First-principles data

Q: What does PET-OMat-S (machine-learned potential) give for Sc₁₀FeRu [P1̄]?
A: The GH is 29.11 GPa, the aggregate Young's modulus Y (VRH) is 74.95 GPa, the largest normal-mode wavenumber at the simulation cell's Brillouin-zone center is 255.9 1/cm, the mixing energy relative to Sc₅Fe and Sc₅Ru in the C2/m structure is 5.019 meV/atom, the Poisson's ratio (Voigt–Reuss–Hill average) is 0.287 and the polycrystalline P-wave velocity is 5.045 km s⁻¹.

Q: What does DFT-HSE06 give for a neutral Ti-site vacancy (site 1 of 2) in Ti₄SnBiN₂ [P6̄m2] (supercell size: 32 atoms)?
A: The D(E) averaged from about 0.4 eV below to about 0.4 eV above EF is 0.484 states/eV per atom.

Task: estimate the GW (G0W0 from r2SCAN) result for Sn substituting for Cr in Cr2Si2O7 [C2/m] (1 in 6) (remark: not the ground state).
Answer: computed ε(lowest unoccupied) − ε(highest occupied) 1.751 eV

Task: estimate the PBEsol+DMFT result for a (010)-oriented surface of Sc₂FeSi₂ [C2/m] (3.9 Å thick).
Answer: long-time d-shell moment in the paramagnet (maximum over sites) 0.512 μB, largest unscreened (instantaneous) d-shell local moment 1.810 μB and quasiparticle mass renormalisation 1.250

Q: What does DFT-PBEsol give for Y₃CuZnAg [I4/mmm]?
A: The volume is 22 Å³ per atom.

Q: What does r2SCAN+rVV10 give for Y₂OsNiSi₂Ge₂ [Pm] (remark: doubtful: it includes the strain energy of another functional's geometry)?
A: The mixing energy relative to Y₂OsNiGe₄ and Y₂OsNiSi₄ in the Amm2 structure is 1.259 meV/atom.

Task: estimate the DFT (LDA) result for Co incorporated on the P sublattice in Mg₂PN₃ [Cmc2₁] (1/6 substitution) (remark: doubtful: it includes the strain energy of another functional's geometry).
Answer: substitution energy 5.1 eV

Q: What does DFT-HSE06 give for GeBi2Se4 [R-3m]?
A: The computed lowest direct bandgap is 0.860 eV.

Q: What does DFT-HSE06 give for zircon-type LuVO₄?
A: The computed maximum gap around the Fermi energy is 4.589 eV and the computed ε(lowest unoccupied) − ε(highest occupied) is 4.589 eV.
Experimentally, it has a band gap of 3.79 eV (normal-incidence reflectance maximum).

Task: estimate the HISS result for Al incorporated on the Cu sublattice in Pt₇Cu [Fm3̄m] (1/4 substitution).
Answer: D(E) averaged from about 0.4 eV below to about 0.4 eV above EF 0.729 states/eV per atom

Q: What does DFT-HSE06 give for a neutral O vacancy (3-fold site) in LiO2 [P21/c] (24-atom cell, O-rich) (remark: doubtful: it includes the strain energy of another functional's geometry)?
A: The defect formation energy is 0.0 eV.

Task: estimate the r2SCAN+rVV10 result for a neutral Te-site vacancy (site 5 of 7) in W₂Mo₂STe₇ [P3m1] (pure-element reservoirs, 36-atom supercell) (remark: doubtful: a reported test of magnetic order or of stability may not show what is said of it).
Answer: defect formation energy 2.0 eV

Task: estimate the DFT-PBEsol result for Ge2SnSiO8 [Imm2].
Answer: orientationally averaged effective hole mass (harmonic average) 1.312 m_e, GH 122.7 GPa, aggregate Young's modulus Y (VRH) 312.5 GPa, largest normal-mode wavenumber at the simulation cell's Brillouin-zone center 849.1 1/cm, mixing energy relative to GeSiO₄ and GeSnO₄ in the I41md structure 37.85 meV/atom and Poisson's ratio (Voigt–Reuss–Hill average) 0.273

Q: What does MACE-MPA-0 (machine-learned potential) give for Ni incorporated on the Cu sublattice in KCuS [Pnma] (1/8 substitution)?
A: The substitution energy is 0.5 eV.

Q: What does DFT-r2SCAN give for a (100)-oriented surface of FeCuAl [P4/nmm] (5.8 Å thick)?
A: The workfunction is 3.9 eV.

Task: estimate the DFT-r2SCAN result for the (100) surface of YGeS [P4/nmm] (11.2 Å film).
Answer: nearest-neighbor distance averaged over all atoms 2.621 angstrom, slab thickness between the outermost nuclei 9.919 angstrom and shortest interatomic distance 2.509 angstrom

Q: What does DFT-HSE06 give for Bi incorporated on the Ge sublattice in Sr₃GeO₅ [P4̄3m] (1/4 substitution)?
A: The computed ε(lowest unoccupied) − ε(highest occupied) is 1.493 eV, the M_tot per cell is 1 μB and the largest local magnetic moment (spin contribution) is 0.185 μB.

Task: estimate the HISS result for a (010)-oriented surface of M'-GdTaO₄ (5.5 Å thick).
Answer: ionization energy 9.3 eV

Q: What does MACE-MPA-0 (machine-learned potential) give for IrRh2Al4 [Cmmm]?
A: The K0 is 176 GPa.

Task: estimate the TASK result for Al₆N₅P [R3].
Answer: E_onset (α = 10 μm⁻¹) 5.243 eV, reflectivity R(λ = 589 nm) 13.41 %, refractive index at 589 nm 2.156, optical extinction coefficient at a wavelength of 589 nm 0.000, refractive index at 193 nm 2.703 and optical extinction coefficient at a wavelength of 193 nm 0.793

Q: What does DFT-PBEsol give for FePtMn₃Ni₃ [Pm]?
A: The computed band-gap energy is 0.0 eV.

Task: estimate the DFT-HSE06 result for the (100) surface of TiVO4 [Pmma] (5.7 Å film) (remark: doubtful: the result may have an error that comes from the set-up or the analysis).
Answer: largest local magnetic moment (spin contribution) 0.989 μB

Task: estimate the r2SCAN+rVV10 result for Mn incorporated on the In sublattice (6-fold site) in brownmillerite-type Sr₂In₂O₅ (1/8 substitution).
Answer: M_tot per cell 4 μB and largest local magnetic moment (spin contribution) 3.398 μB

Task: estimate the DFT-HSE06 result for CaMg₆Y [P4/mmm].
Answer: D(E) averaged from about 0.4 eV below to about 0.4 eV above EF 0.561 states/eV per atom

Q: What does DFT-r2SCAN give for Ti4CoCu3 [I4mm]?
A: The cell parameter a is 4.314 angstrom and the c is 11.90 angstrom.

Task: estimate the PBEsol+DMFT result for a film, in (0001) orientation, of Cr₃N₂ (thickness ≈ 7 Å, P substituted for the outermost N).
Answer: long-time d-shell moment in the paramagnet (maximum over sites) 0.661 μB, largest unscreened (instantaneous) d-shell local moment 2.135 μB and quasiparticle mass renormalisation 1.608

Q: What does DFT-HSE06 give for a (010)-oriented surface of Cd₃O₂S [Cc] (5.7 Å thick)?
A: The nearest-neighbor distance averaged over all atoms is 2.184 angstrom, the slab thickness between the outermost nuclei is 4.976 angstrom and the shortest interatomic distance is 2.096 angstrom.

Q: What does r2SCAN+D3(BJ)-ATM give for a (101)-oriented surface of Mg₂TiAu₃ [P4/mmm] (12.1 Å thick)?
A: The magnetization M is 0.2 μ_B/atom.

Task: estimate the DFT-r2SCAN result for PbSn₃Se₄ [Cmmm].
Answer: K0 52 GPa

Task: estimate the DFT-HSE06 result for Br incorporated on the Te sublattice in Ag₃SiTe₄ [I4̄2m] (1/16 substitution).
Answer: D(E) averaged from about 0.4 eV below to about 0.4 eV above EF 0.426 states/eV per atom

Task: estimate the SOGGA result for a (100)-oriented surface of NpNi₂Ge₂ [I4/mmm] (6.0 Å thick) (remark: not the ground state).
Answer: D(E) averaged from about 0.2 eV below to about 0.2 eV above EF 1.978 states/eV per atom, spin polarisation in the vicinity of the Fermi level 67.33 % and largest local magnetic moment (spin contribution) 3.977 μB

Task: estimate the v2-sregTM result for a neutral H interstitial in La3GaO [P4/mmm] (25-atom cell).
Answer: D(E) averaged from about 0.4 eV below to about 0.4 eV above EF 0.834 states/eV per atom